How well do first-principles methods describe Cs3Nb2S11 (P21/c)?

Volume: measured: 29.50 Å³/atom (diffraction) | calculated: r²SCAN+rVV10 29.1 Å³/atom